tetragonal NbVAu2 (space group P4/mmm) (+0.75% (110) biaxial strain) was studied in r2SCAN, where its ε_zz (z normal to the (110) plane) equals -1.042 %.

tetragonal HfSi3C4 (space group P-4m2) was studied in mBEEF, where its calculated band gap equals 1.04 eV.

L12-ordered CoPt3 (+3% equibiaxial strain in (001), other strain components zero) was studied in PET-OMat-S (machine-learned potential), where its lowest zone-center optical phonon frequency (negative if imaginary) equals 86.24 1/cm.

Within optPBE-vdW, trigonal TiSn3S6Te2 (space group P3m1) is found to have a formation energy of -0.57 eV atom⁻¹.

Within optPBE-vdW, LaScCu2O2Te2 (space group P4mm) (remark: without LO-TO splitting) is found to have a top zone-centre optical mode of 438 1/cm.

CsRbK4Te2H2 (space group I4/mmm) (-1.5% uniaxial strain along [110]) was studied in PET-MAD-S 1.6 (machine-learned potential), where its mean atomic volume equals 32.6 Å³/atom.

Within HISS, rhombohedral NbCr2C2 (space group R-3m) (-0.75% [1-100] uniaxial strain) (remark: doubtful: this method may have relaxed the cell to another structure than the given one) is found to have an electronic DOS in a window of about ±0.2 eV centered on the Fermi energy of 0.548 states/eV per atom, an energy relative to the unstrained structure of -13.81 meV/atom and a uniaxial stress (+ tensile, − compressive) of -3.744 GPa.

tetragonal Zr2NbRh (space group P4/mmm) was studied in LDA+SOC, where its electronic DOS in a window of about ±0.2 eV centered on the Fermi energy equals 1.028 states/eV per atom and its avg. Fermi velocity v_F equals 3.521 10⁵ m/s.

hexagonal Nb4Au3 (space group P6/mmm) was studied in r²SCAN+rVV10 (remark: doubtful), where its electronic DOS in a window of about ±0.2 eV centered on the Fermi energy equals 0.904 states/eV per atom.

Within rVV10, rhombohedral CeOHI (space group R-3m) is found to have a formation energy of -2.04 eV atom⁻¹.

rhombohedral In2BiSe (space group R-3m) was studied in HSE06, where its Debye characteristic temperature from elastic data equals 149.8 K.

Within r2SCAN, orthorhombic ordered HfPTe0.5Se0.5 (space group Imm2) is found to have a calculated band gap of 0.00 eV.

Na2OsZnC6N6 (space group Fm-3m) was studied in MACE-MPA-0 (machine-learned potential), where its G_H equals 9.92 GPa, its E_Hill equals 28.39 GPa, its c11 equals 104.5 GPa, its c12 equals 51.74 GPa, its c44 equals 4.42 GPa and its polycrystalline Poisson's ratio ν (Hill average) equals 0.432.

Within r2SCAN, tetragonal Mg2CdO3 (space group P42/mmc) is found to have a lowest zone-center optical phonon frequency (negative if imaginary) of 36.71 1/cm, a direction-averaged lattice contribution to the thermal conductivity at 300 K of 7.778 W/m-K, a κ_L (⊥ c, 300 K) of 7.629 W/m-K, a c-axis lattice thermal conductivity at 300 K of 8.075 W/m-K and a Tr(κ_L)/3 at 300 K with zero isotopic mass variance of 8.024 W/m-K.

Within SevenNet-l3i5 (machine-learned potential), KOsF6 (space group R-3m) is found to have a mean atomic volume of 16.3 Å³/atom. When KOsF6 (R-3) is measured, the volume is 15.14 Å³/atom (diffraction).

tetragonal Cu2NiGeS4 (space group I-4) was studied in PBEsol, where its electronic DOS in a window of about ±0.2 eV centered on the Fermi energy equals 0.720 states/eV per atom.